Task: estimate the r2SCAN result for CB4Cl6O (R3m).
Answer: computed electronic band gap 4.66 eV

Task: estimate the DD-RSH-CAM result for strontium selenide (SrSe) (Pm-3m) (with the lattice vectors of BaSe).
Answer: computed electronic band gap 2.50 eV
In experiments on unstrained SrSe (Fm-3m), the band gap is 3.81 eV (single crystal, optical spectra).

Q: What does BEEF-vdW give for orthorhombic copper germanide (ε_biax = +2% in the (001) plane)?
A: The computed electronic band gap is 0.00 eV.

Task: estimate the LC-ωPBE result for Ba4Ta2O9 (P63/m) (-1.2% uniaxial strain along [1-100]).
Answer: computed electronic band gap 10.94 eV

Q: What does HSE03+SOC give for Nb2TaSiGe5 (C2) (-2.4% biaxial strain in the (001) plane)?
A: The computed electronic band gap is 0.00 eV.

Task: estimate the PBEsol+DMFT result for VCo2Sn (Fm-3m).
Answer: computed electronic band gap 0.00 eV

Task: estimate the PBEsol result for Mg4TiSnO8 (P-1) (ε_biax = -0.5% in the (001) plane).
Answer: computed electronic band gap 2.56 eV

Task: estimate the M11 result for C4Cl3CoO4Pb (R3).
Answer: computed electronic band gap 8.36 eV

Task: estimate the r²SCAN-L result for ZnCdTe2 (P-4m2).
Answer: computed electronic band gap 1.22 eV

Q: What does r²SCAN0 give for ScAl2BN4 (P2/m)?
A: The computed electronic band gap is 3.74 eV.

Q: What does r²SCAN+D3(BJ) give for Hf3Ti2S5Se5 (Cm) (-3% biaxial strain in the (010) plane, other dimensions held) (remark: doubtful: the gap is so narrow that the bands may be crossed or inverted)?
A: The computed electronic band gap is 0.07 eV.

Task: estimate the HISS result for MnFe5CoGe (P2/m) (ε_biax = +1% in the (100) plane).
Answer: computed electronic band gap 0.00 eV

Task: estimate the PBEsol+DMFT result for pentavanadium octasulfide (V5S8) (C2/m) (ε_biax = +0.5% in the (100) plane).
Answer: computed electronic band gap 0.00 eV

Task: estimate the HSE06 result for Sn2Hg2Se3Te (R3m).
Answer: computed electronic band gap 0.00 eV

Task: estimate the HSE06 result for Sr6SnSiO2 (P4/mmm).
Answer: computed electronic band gap 0.23 eV

Task: estimate the DD-PBE0 result for C20H17ClN2O4 (P1) (at a pressure of 3 GPa).
Answer: computed electronic band gap 5.00 eV